Simulation summary

Compound & Symmetry & System & Theory & Remark & Result & measured \\
\hline
Mg$_{2}$SrSe$_{3}$ & Immm & on the lattice of CaMg2Se3 & hybrid DFT (HSE06) & - & calculated band gap 2.99 eV & - \\
FeMn$_{2}$Ti$_{3}$ & P4/mmm & -1.5% biaxial strain in the (001) plane & DFT (r2SCAN) & doubtful & density of states within about 0.2 eV of the Fermi level 0.624 states/eV per atom; spin polarisation near the Fermi level -67.65 %; largest spin moment on one atom 1.733 μB; energy relative to the unstrained cell 4.125 meV/atom; mean in-plane stress, positive in tension -2.310 GPa & - \\
Co$_{2}$RuNb & P4/mmm & - & HSE12s & - & bulk modulus 272 GPa & - \\
CuNiSb$_{2}$ & P$\bar{3}$m1 & -2% biaxial strain in the (11-20) plane & CHGNet 0.3.0 (machine-learned potential) & - & volume 18.4 Å³/atom & unstrained CuNiSb2 (P-3m1): volume = 18.26 Å³/atom (diffraction) \\
Nb$_{2}$GaInMg$_{4}$N$_{8}$ & Pm & - & DFT-PBEsol & without LO-TO splitting & highest zone-center phonon 803 cm-1 & - \\
Ba3Zn3AsP2H3 & R3 & - & DFT (LDA) & - & hole mass (harmonic mean over directions) 1.148 m_e & - \\
Al$_{2}$GaB$_{2}$As$_{5}$ & Imm2 & - & DFT (LDA) & doubtful: it includes the strain energy of another functional's geometry & formation energy -0.09 eV/atom & - \\
PtTiS$_{2}$Te$_{2}$ & P3m1 & - & rVV10 & - & magnetic moment 0.05 μB/atom & - \\
LaRuCoAs2 & I-4m2 & - & DFT-PBEsol & - & lowest optical phonon at the zone centre (negative if imaginary) 101.7 cm⁻¹; resistivity from phonons at 300 K (in the basal plane) 80.46 μΩ cm; resistivity from phonons at 300 K (along c) 34.97 μΩ cm; electron-phonon coupling constant λ 0.578; electrons' mean free path at 300 K 3.915 nm & - \\
VLiF$_{6}$ & C2/m & +2.4% uniaxial strain along [001], other dimensions held & r2SCAN+D3(BJ) & - & static dielectric constant 7.3 & - \\
rock-salt magnesium selenide & Fm$\bar{3}$m & -0.75% uniaxial strain along [111] & PBE0-1/3 & - & calculated smallest direct gap 4.774 eV & unstrained MgSe (zincblende, F-43m): band gap = 4.0 eV \\
Ta5Ru & P4/mmm & - & DFT-PBEsol & - & resistivity times mean free path, ρλ (along c) 17.23 10⁻¹⁶ Ω m² & - \\